LDA gives Hf4Mo3C3N4 (I4mm) a density of states within about 0.4 eV of the Fermi level of 0.531 states/eV per atom.

LDA gives anatase TiO2 (I41/amd) (+2% biaxial strain in the (001) plane) an energy relative to the unstrained cell of 8.228 meV/atom and a mean in-plane stress, positive in tension of 6.264 GPa.

MACE-MPA-0+D3(BJ) (machine-learned potential) gives ScGaO$_{3}$ (R3c) an energy of formation of -2.9 eV/atom.

GGA-PBE gives PtV$_{2}$P$_{2}$Br$_{2}$ (C2/m) (+1% uniaxial strain along [100]) a lattice constant a of 12.82 Å, a lattice constant b of 3.459 Å, a lattice constant c of 6.229 Å, a density of 6.447 g/cm³, a mean distance to the nearest neighbour of 2.415 Å and a shortest distance from V to its first shell of neighbours of 2.308 Å.

GGA-PBE predicts that cubic Y$_{2}$O$_{3}$ (-0.5% biaxial strain in the (001) plane) has a volume of 15 Å³/atom. When unstrained Y2O3 (Ia-3) is measured, the volume is 14.89 Å³/atom (diffraction).

r²SCAN predicts that Mg6WTeO12 (R-3) (on the lattice of Mg6TeSeO12) has a calculated smallest direct gap of 3.990 eV.

GGA-PBEsol gives HfTaSi2 (Cmmm) (remark: doubtful: it includes the strain energy of another functional's geometry) an energy of formation of -0.4 eV/atom.

GGA-PBE gives Ga6P5As (Pmm2) (+0.8% biaxial strain in the (100) plane) a longest distance from P to its first shell of neighbours of 2.408 Å and a strain normal to the (100) plane of -0.380 %.

PBE+D3(BJ) gives GeSiCSn (P3m1) (+3.6% uniaxial strain along [0001]) a volume of 19 Å³/atom.

r²SCAN predicts that ZrSn$_{2}$SiO$_{8}$ (Cmm2) (remark: doubtful: it includes the strain energy of another functional's geometry) has an energy of formation of -2.5 eV/atom.

AM05 predicts that CdMnSSe (R3m) (remark: not the ground state) has a net moment of 1.2 μB/atom.

GGA-PBEsol gives ordered MnGa$_{0.5}$Al$_{0.5}$Pb (P4mm) (on the lattice of Mn2GaAlSn2) a density of states within about 0.2 eV of the Fermi level of 0.626 states/eV per atom, a spin polarisation near the Fermi level of -13.03 % and a largest spin moment on one atom of 2.197 μB.

GGA-PBEsol predicts that beta-NaS (P63/mmc) (-0.5% biaxial strain in the (0001) plane) (remark: without LO-TO splitting) has a top optical phonon of 441 cm-1. Measurements on unstrained NaS (P63/mmc) find a highest zone-centre phonon of 450 cm⁻¹ (powder, Raman).

GGA-PBE gives AlBiSc$_{2}$O$_{6}$ (R32) a density of 5.564 g/cm³, a mean distance to the nearest neighbour of 1.970 Å, a lattice constant a of 5.493 Å, a lattice constant c of 14.45 Å and a mean distance from the Al site to its 3 nearest neighbours of 1.788 Å.

GGA-PBEsol gives BaPbZr$_{2}$O$_{6}$ (Amm2) (-1.2% biaxial strain in the (001) plane) a longest distance from O to its first shell of neighbours of 2.239 Å and a strain normal to the (001) plane of 1.162 %.

GGA-PBEsol gives Mg2CdZnO4 (Pm) a hole mass (harmonic mean over directions) of 0.815 m_e, a shear modulus (Hill average) of 35.37 GPa, a Young's modulus (Hill average) of 96.64 GPa, a Poisson's ratio (Hill average) of 0.366 and a longitudinal speed of sound in a polycrystal of 5.981 km/s.